{"compound": "rock-salt ZnO", "method": "LDA", "theoretical smallest direct gap [eV]": 2.729, "lab value": "ZnO (wurtzite, P63mc): band gap = 3.37 eV (bulk)"}
{"compound": "w-BN", "space_group": "P63mc", "system": "+1.5% shear strain between [11-20] and [0001]", "method": "GW (G₀W₀@PBEsol)", "theoretical smallest direct gap [eV]": 10.24, "lab value": "BN (hexagonal (layered), P63/mmc): smallest direct gap = 6.42 eV (film, 300 K, photocurrent excitation spectroscopy)"}
{"compound": "InB3N4", "space_group": "P-43m", "system": "-0.75% biaxial strain in the (001) plane", "method": "GW (G₀W₀@PBE)", "theoretical smallest direct gap [eV]": 4.528}
{"compound": "NaYO2", "space_group": "R-3m, rhombohedral", "method": "HSE06@PBE", "theoretical smallest direct gap [eV]": 6.094}
{"compound": "antifluorite Na2O", "system": "-2% [001] uniaxial strain", "method": "HSE06", "theoretical smallest direct gap [eV]": 3.440}
{"compound": "spinel Mg2GeO4", "system": "+2.25% biaxial strain parallel to (001), zero out-of-plane strain", "method": "AM05", "theoretical smallest direct gap [eV]": 2.843, "lab value": "Mg2GeO4 (spinel, Fd-3m): optical gap = 5.1 eV (film, spectroscopic ellipsometry)"}
{"compound": "GaScN2", "space_group": "R3m, rhombohedral", "method": "PBE", "theoretical smallest direct gap [eV]": 2.153}
{"compound": "BGaAs2", "space_group": "P-4m2", "method": "PBE", "theoretical smallest direct gap [eV]": 0.598}
{"compound": "cubic K3Bi", "method": "LDA", "theoretical smallest direct gap [eV]": 0.445}
{"compound": "cristobalite-type BAsO4", "system": "pressure: 3 GPa", "method": "PBE0@PBE", "theoretical smallest direct gap [eV]": 7.971}
{"compound": "BeZnS2", "space_group": "P3m1, trigonal", "system": "+2% [0001] uniaxial strain", "method": "HSE06@PBE", "theoretical smallest direct gap [eV]": 4.248}
{"compound": "beta-Li3N", "method": "GW (G₀W₀@PBE)", "theoretical smallest direct gap [eV]": 3.166}
{"compound": "LiScS2", "space_group": "R-3m, rhombohedral", "system": "+1.5% [1-100] uniaxial strain", "method": "LAK", "theoretical smallest direct gap [eV]": 3.019}
{"compound": "hexagonal ZnS", "method": "HSE06@PBE", "theoretical smallest direct gap [eV]": 3.489, "lab value": "band gap = 3.91 eV (2H, 2 K, gap at Gamma)"}
{"compound": "rhombohedral NaN3", "system": "-0.8% (0001) biaxial strain", "method": "r2SCAN+rVV10", "theoretical smallest direct gap [eV]": 4.787}
{"compound": "ZnSiN2", "space_group": "P3m1", "system": "+2% biaxial strain in the (10-10) plane", "method": "HSE06", "theoretical smallest direct gap [eV]": 1.811}
{"compound": "BeMoO4", "space_group": "F-43m, cubic", "method": "HSE06@PBE", "theoretical smallest direct gap [eV]": 6.042}
{"compound": "half-Heusler ScNiSb", "system": "+1.5% (001) biaxial strain", "method": "PBEsol+SOC", "theoretical smallest direct gap [eV]": 1.184}
{"compound": "ScAgSe2", "space_group": "P-3m1, trigonal", "system": "+1.5% (0001) biaxial strain", "method": "rev-vdW-DF2", "theoretical smallest direct gap [eV]": 1.210}
{"compound": "spinel Mg2SiO4", "system": "+1.6% [001] uniaxial strain", "method": "HSE06@PBE", "theoretical smallest direct gap [eV]": 6.828, "lab value": "unstrained Mg2SiO4 (forsterite, Pnma): optical gap = 7.5 eV (single crystal, onset of absorption, possibly excitonic, band gap may be higher, optical transmission)"}
{"compound": "zinc-blende GaAs", "space_group": "F-43m", "system": "+2.4% biaxial strain in the (001) plane", "method": "GW (G₀W₀@PBE)", "theoretical smallest direct gap [eV]": 0.938, "lab value": "unstrained GaAs (F-43m): band gap = 1.43 eV (bulk)"}
{"compound": "cubic CdS", "space_group": "F-43m, cubic", "system": "+2.25% biaxial strain parallel to (110), zero out-of-plane strain", "method": "HSE06@PBE", "theoretical smallest direct gap [eV]": 1.867, "lab value": "unstrained CdS (zincblende, F-43m): band gap = 2.46 eV (298 K)"}
{"compound": "α-MgH2", "space_group": "P4_2/mnm, tetragonal", "system": "+0.5% [110] uniaxial strain", "method": "PBE0", "theoretical smallest direct gap [eV]": 6.501}
{"compound": "YGaN2", "space_group": "P-4m2", "system": "+1.5% biaxial strain in the (110) plane, other dimensions held", "method": "HSE06@PBE", "theoretical smallest direct gap [eV]": 2.799}